Calculated properties

## SrPo in Fm-3m
evGW0 results
computed electronic band gap: 3.12 eV

## Ga₃In₂P₃Te₃ in Cm
DFT-HSE06 results
computed electronic band gap: 1.39 eV

## InCd₂AgS₄ in Cm
an optimally tuned hybrid with spin-orbit coupling results
computed electronic band gap: 1.62 eV

## CuIn2PSe2 in I-4m2
r2SCANh results
computed electronic band gap: 0.72 eV

## InBi₆Y₁₇O₃₆ in P1
HSEsol results
computed electronic band gap: 3.62 eV

## chalcopyrite SnMgAs₂
an optimally tuned hybrid with spin-orbit coupling results
computed electronic band gap: 1.34 eV

## Co₂MgGd₂ in Cmmm
DFT-r2SCAN results
computed electronic band gap: 0.00 eV

## InSbO₃ in Pna2₁
DFT-HSE06 results
computed electronic band gap: 3.58 eV

## ZnMg₇Sb₈F₄₀ in P1
DFT-r2SCAN results
computed electronic band gap: 4.63 eV

## CdMg₂SeS₂ in Cmc2₁
DFT-r2SCAN results
computed electronic band gap: 2.95 eV

## La3Rh2B2N3 in I4/mmm
DFT-r2SCAN results
computed electronic band gap: 0.00 eV

## Sn₇MnO₁₆ in Immm
r2SCANh results
computed electronic band gap: 2.83 eV
experiment: Sn0.875Mn0.125O2 (rutile (cassiterite), P42/mnm): optical gap 3.55 eV (doped, film, 300 K, optical absorption)

## In₂AgSbTe₂ in I4̄m2
DFT-HSE06 results
computed electronic band gap: 0.50 eV

## Zn₂FeAlTi₂P₆O₂₄ in R3
r2SCAN+U results
computed electronic band gap: 2.87 eV

## HfSr₂S₄ in Pbam
DFT-HSE06 results
computed electronic band gap: 2.39 eV

## Zn2GaPN4 in I-4
DFT-HSE06 results
computed electronic band gap: 3.88 eV

## BiGeTe₃ in P3̄1m
r2SCANh results
computed electronic band gap: 1.14 eV

## Y₁₆C₇NS₈ in P1̄
DFT-HSE06 results
computed electronic band gap: 0.00 eV

## SrIn2As2 in P63/mmc
DFT-HSE06 results
computed electronic band gap: 0.19 eV

## GdBr₂Cl in C2/m
DFT-HSE06 results
computed electronic band gap: 5.00 eV

## Li24Nb7WO28 in P1
DFT-HSE06 results
computed electronic band gap: 1.30 eV

## KH₂PO₄ in P1̄
r2SCAN+rVV10 results
computed electronic band gap: 6.02 eV
experiment: KH2PO4 (tetragonal paraelectric, I-42d): band gap 7.6 eV

## Zn₂GeSiN₄ in P2₁
r2SCAN+rVV10 results
computed electronic band gap: 3.15 eV

## SbSeI in Pnma
G0W0 with spin-orbit coupling results
computed electronic band gap: 2.03 eV
experiment: optical gap 1.7 eV (from a Tauc plot for direct transitions, at an unstated temperature, by diffuse reflectance, on a powder)